Relaxed structures from a DFT study of Sr on Si's site in Si (Fd-3m); Sr relaxed off the site

They can include metastable forms, forms that only their symmetry keeps from distorting, and reference structures, such as a clean host or a free molecule. Many lattices were held, and may come from another functional.

A supercell with the defect (63 Si and 1 Sr atoms, charge +1, net moment 1 μB), relaxed in r2SCAN:
64
Lattice="0 0 10.8796 0 -10.8796 0 10.8796 0 0" pbc="T T T"
Si 3.36 -7.52 0.631
Si 8.784 -7.425 0.568
Si 3.456 -2.097 0.568
Si 8.88 -2.001 0.631
Si 6.12 -10.2 0.668
Si 0.68 -4.761 0.668
Si 6.12 -4.761 0.67
Sr 0.676 -10.202 1.698
Si 4.753 -8.836 2.005
Si 2.045 -6.127 2.006
Si 7.47 -6.111 2.031
Si 4.77 -3.411 2.031
Si 10.195 -3.394 2.006
Si 7.487 -0.685 2.006
Si 9.596 -8.237 2.546
Si 2.642 -1.282 2.544
Si 6.108 -7.486 3.383
Si 3.394 -4.772 3.383
Si 8.845 -4.749 3.383
Si 6.131 -2.035 3.383
Si 3.487 -10.191 3.455
Si 8.752 -10.209 3.456
Si 0.689 -7.394 3.456
Si 0.672 -2.128 3.456
Si 4.759 -6.122 4.74
Si 7.481 -3.4 4.74
Si 2.026 -8.854 4.762
Si 7.426 -8.824 4.808
Si 10.184 -6.067 4.807
Si 2.056 -3.454 4.807
Si 4.813 -0.696 4.807
Si 10.214 -0.667 4.762
Si 0.68 -10.2 6.135
Si 3.401 -7.479 6.101
Si 8.829 -7.469 6.12
Si 6.12 -4.761 6.105
Si 3.411 -2.052 6.12
Si 8.839 -2.042 6.1
Si 6.12 -10.2 6.181
Si 0.68 -4.761 6.181
Si 4.739 -8.836 7.483
Si 10.187 -8.828 7.468
Si 2.044 -6.142 7.482
Si 7.471 -6.112 7.48
Si 4.769 -3.409 7.48
Si 10.196 -3.38 7.482
Si 2.053 -0.693 7.468
Si 7.5 -0.685 7.482
Si 3.383 -10.196 8.828
Si 8.855 -10.204 8.827
Si 0.684 -7.497 8.828
Si 6.101 -7.473 8.829
Si 3.408 -4.78 8.829
Si 8.832 -4.741 8.829
Si 0.677 -2.025 8.827
Si 6.139 -2.048 8.829
Si 10.243 -0.637 10.149
Si 1.995 -8.885 10.152
Si 7.457 -8.86 10.158
Si 4.755 -6.126 10.207
Si 10.219 -6.098 10.158
Si 2.021 -3.424 10.158
Si 7.485 -3.395 10.207
Si 4.783 -0.661 10.158

A supercell with the defect (63 Si and 1 Sr atoms, charge +1, net moment 1 μB), relaxed in r2SCAN:
64
Lattice="0 0 10.8796 0 -10.8796 0 10.8796 0 0" pbc="T T T"
Si 3.376 -7.505 0.639
Si 8.789 -7.428 0.592
Si 3.457 -2.096 0.59
Si 8.866 -2.015 0.639
Si 6.124 -10.202 0.671
Si 0.683 -4.763 0.671
Si 6.126 -4.766 0.668
Sr 0.711 -10.23 1.622
Si 4.757 -8.831 2.006
Si 2.047 -6.124 2.016
Si 7.468 -6.108 2.023
Si 4.779 -3.419 2.017
Si 10.191 -3.396 2.006
Si 7.484 -0.687 2.016
Si 9.613 -8.252 2.571
Si 2.657 -1.297 2.604
Si 6.113 -7.482 3.379
Si 3.403 -4.768 3.379
Si 8.842 -4.753 3.378
Si 6.129 -2.042 3.379
Si 3.481 -10.17 3.462
Si 8.755 -10.218 3.463
Si 0.699 -7.394 3.463
Si 0.65 -2.12 3.462
Si 4.761 -6.118 4.744
Si 7.478 -3.4 4.744
Si 2.027 -8.845 4.778
Si 7.428 -8.825 4.8
Si 10.186 -6.067 4.8
Si 2.05 -3.45 4.799
Si 4.811 -0.69 4.799
Si 10.206 -0.667 4.778
Si 0.68 -10.199 6.142
Si 3.409 -7.476 6.11
Si 8.83 -7.469 6.11
Si 6.119 -4.759 6.109
Si 3.407 -2.046 6.112
Si 8.837 -2.048 6.11
Si 6.124 -10.201 6.168
Si 0.682 -4.763 6.168
Si 4.746 -8.841 7.479
Si 10.183 -8.823 7.468
Si 2.046 -6.127 7.483
Si 7.472 -6.112 7.478
Si 4.761 -3.401 7.475
Si 10.202 -3.386 7.479
Si 2.051 -0.69 7.474
Si 7.487 -0.685 7.483
Si 3.396 -10.196 8.826
Si 8.846 -10.2 8.821
Si 0.681 -7.485 8.821
Si 6.109 -7.481 8.826
Si 3.408 -4.767 8.832
Si 8.841 -4.748 8.826
Si 0.677 -2.035 8.826
Si 6.128 -2.047 8.832
Si 2.026 -8.842 10.131
Si 10.202 -0.666 10.131
Si 7.463 -8.855 10.169
Si 4.761 -6.118 10.194
Si 10.215 -6.102 10.169
Si 2.02 -3.414 10.173
Si 7.478 -3.4 10.194
Si 4.775 -0.659 10.173

A supercell with the defect (215 Si and 1 Sr atoms, charge +1, net moment 1 μB), relaxed in r2SCAN:
216
Lattice="0 0 16.3194 0 -16.3194 0 16.3194 0 0" pbc="T T T"
Si 3.366 -12.955 0.643
Si 14.198 -12.838 0.594
Si 3.484 -2.124 0.594
Si 14.315 -2.006 0.643
Si 6.132 -15.647 0.676
Si 11.55 -15.633 0.676
Si 8.838 -12.917 0.676
Si 0.674 -10.189 0.676
Si 6.117 -10.204 0.679
Si 11.52 -10.16 0.669
Si 3.404 -7.484 0.675
Si 8.841 -7.481 0.676
Si 14.278 -7.478 0.676
Si 0.688 -4.772 0.676
Si 6.162 -4.802 0.668
Si 11.565 -4.757 0.679
Si 8.844 -2.043 0.675
Sr 0.679 -15.637 1.663
Si 4.763 -14.276 2.012
Si 10.192 -14.276 2.04
Si 2.043 -11.557 2.014
Si 7.478 -11.56 2.038
Si 12.872 -11.511 2.023
Si 4.76 -8.842 2.038
Si 10.183 -8.822 2.045
Si 15.636 -8.832 2.04
Si 2.044 -6.128 2.039
Si 7.498 -6.138 2.045
Si 12.921 -6.118 2.038
Si 4.811 -3.45 2.021
Si 10.202 -3.399 2.038
Si 15.637 -3.403 2.012
Si 7.489 -0.684 2.04
Si 12.918 -0.683 2.014
Si 2.628 -1.268 2.55
Si 15.046 -13.685 2.556
Si 8.841 -15.64 3.4
Si 6.117 -12.923 3.394
Si 11.549 -12.911 3.393
Si 3.397 -10.203 3.395
Si 8.834 -10.198 3.399
Si 14.271 -10.189 3.394
Si 0.681 -7.48 3.4
Si 6.123 -7.486 3.399
Si 11.558 -7.474 3.399
Si 3.411 -4.772 3.392
Si 8.847 -4.763 3.399
Si 14.284 -4.757 3.395
Si 6.132 -2.051 3.392
Si 11.563 -2.037 3.395
Si 14.187 -15.651 3.471
Si 3.491 -15.625 3.469
Si 0.692 -12.826 3.471
Si 0.666 -2.13 3.469
Si 2.028 -14.29 4.776
Si 7.481 -14.28 4.759
Si 12.86 -14.26 4.819
Si 4.761 -11.559 4.751
Si 10.194 -11.553 4.761
Si 15.621 -11.5 4.819
Si 2.04 -8.839 4.76
Si 7.478 -8.842 4.763
Si 12.914 -8.833 4.761
Si 4.766 -6.126 4.76
Si 10.202 -6.118 4.763
Si 15.64 -6.121 4.759
Si 2.059 -3.459 4.816
Si 7.486 -3.406 4.76
Si 12.919 -3.4 4.751
Si 4.82 -0.698 4.816
Si 10.199 -0.679 4.76
Si 15.65 -0.668 4.776
Si 0.68 -15.639 6.148
Si 3.407 -12.913 6.116
Si 8.835 -12.916 6.118
Si 14.272 -12.912 6.138
Si 6.119 -10.202 6.12
Si 11.557 -10.196 6.118
Si 3.405 -7.485 6.118
Si 8.84 -7.48 6.119
Si 14.277 -7.475 6.118
Si 6.124 -4.763 6.118
Si 11.562 -4.758 6.12
Si 3.408 -2.048 6.136
Si 8.845 -2.044 6.118
Si 14.274 -2.046 6.116
Si 6.162 -15.636 6.157
Si 11.519 -15.643 6.159
Si 0.685 -10.159 6.159
Si 0.677 -4.801 6.157
Si 4.761 -14.282 7.481
Si 10.175 -14.271 7.5
Si 15.632 -14.272 7.493
Si 2.037 -11.558 7.482
Si 7.477 -11.559 7.48
Si 12.909 -11.549 7.49
Si 4.761 -8.842 7.479
Si 10.198 -8.838 7.481
Si 15.632 -8.814 7.5
Si 2.049 -6.144 7.501
Si 7.482 -6.121 7.48
Si 12.919 -6.116 7.48
Si 4.769 -3.409 7.489
Si 10.203 -3.401 7.479
Si 15.643 -3.4 7.481
Si 2.048 -0.687 7.492
Si 7.505 -0.688 7.501
Si 12.918 -0.677 7.482
Si 3.404 -15.639 8.843
Si 14.276 -15.641 8.844
Si 0.682 -12.916 8.844
Si 6.117 -12.918 8.839
Si 11.551 -12.915 8.843
Si 3.403 -10.202 8.839
Si 8.838 -10.199 8.839
Si 14.276 -10.191 8.843
Si 6.121 -7.482 8.838
Si 11.559 -7.478 8.839
Si 3.405 -4.768 8.843
Si 8.843 -4.761 8.838
Si 14.279 -4.757 8.839
Si 0.68 -2.044 8.843
Si 6.129 -2.045 8.843
Si 11.563 -2.043 8.839
Si 8.841 -15.639 8.86
Si 0.68 -7.48 8.86
Si 2.04 -14.28 10.199
Si 7.474 -14.279 10.201
Si 12.912 -14.276 10.196
Si 4.76 -11.56 10.2
Si 10.194 -11.555 10.203
Si 15.636 -11.552 10.196
Si 2.041 -8.845 10.201
Si 7.479 -8.84 10.2
Si 12.915 -8.834 10.203
Si 4.764 -6.125 10.203
Si 10.201 -6.119 10.2
Si 15.639 -6.114 10.201
Si 2.043 -3.407 10.196
Si 7.485 -3.404 10.203
Si 12.92 -3.4 10.2
Si 4.767 -0.683 10.196
Si 10.205 -0.68 10.201
Si 15.64 -0.68 10.199
Si 14.274 -12.914 11.548
Si 3.406 -2.046 11.548
Si 0.681 -15.64 11.557
Si 6.125 -15.643 11.554
Si 11.557 -15.637 11.555
Si 3.4 -12.922 11.558
Si 8.832 -12.918 11.557
Si 0.678 -10.197 11.555
Si 6.119 -10.202 11.558
Si 11.556 -10.196 11.56
Si 3.403 -7.488 11.558
Si 8.841 -7.48 11.557
Si 14.278 -7.472 11.558
Si 0.684 -4.765 11.555
Si 6.125 -4.765 11.559
Si 11.563 -4.759 11.558
Si 8.848 -2.043 11.558
Si 14.282 -2.04 11.558
Si 4.767 -14.284 12.906
Si 10.193 -14.278 12.913
Si 15.632 -14.272 12.901
Si 2.037 -11.555 12.907
Si 7.474 -11.56 12.92
Si 12.918 -11.557 12.914
Si 4.76 -8.846 12.919
Si 10.197 -8.837 12.92
Si 15.638 -8.833 12.913
Si 2.042 -6.126 12.913
Si 7.483 -6.123 12.919
Si 12.92 -6.114 12.92
Si 4.763 -3.402 12.913
Si 10.206 -3.4 12.919
Si 15.645 -3.406 12.906
Si 2.048 -0.688 12.903
Si 7.486 -0.682 12.913
Si 12.915 -0.677 12.907
Si 3.4 -15.64 14.258
Si 8.841 -15.64 14.276
Si 14.282 -15.64 14.257
Si 0.681 -12.922 14.257
Si 6.114 -12.925 14.277
Si 11.551 -12.914 14.269
Si 3.397 -10.207 14.277
Si 8.835 -10.2 14.275
Si 14.274 -10.19 14.269
Si 0.681 -7.481 14.276
Si 6.122 -7.487 14.274
Si 11.56 -7.475 14.275
Si 3.408 -4.77 14.269
Si 8.847 -4.761 14.274
Si 14.285 -4.754 14.278
Si 0.68 -2.04 14.258
Si 6.13 -2.048 14.269
Si 11.567 -2.036 14.277
Si 2.017 -14.302 15.569
Si 7.481 -14.278 15.635
Si 12.901 -14.297 15.613
Si 4.754 -11.566 15.639
Si 10.193 -11.555 15.635
Si 15.657 -11.54 15.613
Si 2.042 -8.84 15.635
Si 7.478 -8.842 15.637
Si 12.915 -8.833 15.635
Si 4.766 -6.128 15.635
Si 10.202 -6.118 15.637
Si 15.638 -6.121 15.635
Si 2.023 -3.42 15.613
Si 7.488 -3.406 15.635
Si 12.926 -3.394 15.639
Si 4.78 -0.663 15.613
Si 10.2 -0.682 15.635
Si 15.663 -0.657 15.57

A supercell with the defect (63 Si and 1 Sr atoms, charge +1, net moment 1 μB), relaxed in HSE06:
64
Lattice="0 0 10.8634 0 -10.8634 0 10.8634 0 0" pbc="T T T"
Si 3.369 -7.497 0.636
Si 8.779 -7.419 0.594
Si 3.45 -2.091 0.593
Si 8.856 -2.01 0.636
Si 6.116 -10.187 0.672
Si 0.683 -4.756 0.672
Si 6.118 -4.759 0.669
Sr 0.713 -10.217 1.647
Si 4.75 -8.817 2.004
Si 2.047 -6.115 2.013
Si 7.458 -6.099 2.02
Si 4.773 -3.414 2.013
Si 10.176 -3.391 2.004
Si 7.474 -0.688 2.013
Si 9.591 -8.232 2.584
Si 2.665 -1.306 2.62
Si 6.107 -7.472 3.373
Si 3.398 -4.759 3.374
Si 8.831 -4.748 3.373
Si 6.118 -2.039 3.374
Si 3.48 -10.151 3.462
Si 8.741 -10.208 3.462
Si 0.703 -7.382 3.462
Si 0.647 -2.121 3.462
Si 4.755 -6.108 4.737
Si 7.467 -3.396 4.737
Si 2.025 -8.832 4.777
Si 7.416 -8.814 4.795
Si 10.173 -6.057 4.795
Si 2.047 -3.448 4.795
Si 4.807 -0.687 4.795
Si 10.191 -0.666 4.777
Si 0.681 -10.185 6.137
Si 3.407 -7.464 6.103
Si 8.818 -7.459 6.098
Si 6.111 -4.752 6.1
Si 3.402 -2.043 6.101
Si 8.823 -2.047 6.103
Si 6.117 -10.186 6.165
Si 0.681 -4.758 6.165
Si 4.739 -8.827 7.472
Si 10.167 -8.808 7.458
Si 2.045 -6.12 7.477
Si 7.463 -6.104 7.466
Si 4.754 -3.395 7.465
Si 10.186 -3.38 7.473
Si 2.049 -0.691 7.465
Si 7.479 -0.685 7.477
Si 3.39 -10.182 8.815
Si 8.835 -10.184 8.811
Si 0.68 -7.476 8.81
Si 6.102 -7.469 8.815
Si 3.404 -4.759 8.821
Si 8.828 -4.743 8.815
Si 0.678 -2.031 8.815
Si 6.118 -2.045 8.821
Si 2.013 -8.84 10.123
Si 10.199 -0.654 10.123
Si 7.453 -8.842 10.157
Si 4.754 -6.109 10.18
Si 10.201 -6.094 10.157
Si 2.017 -3.408 10.161
Si 7.468 -3.394 10.18
Si 4.767 -0.657 10.161
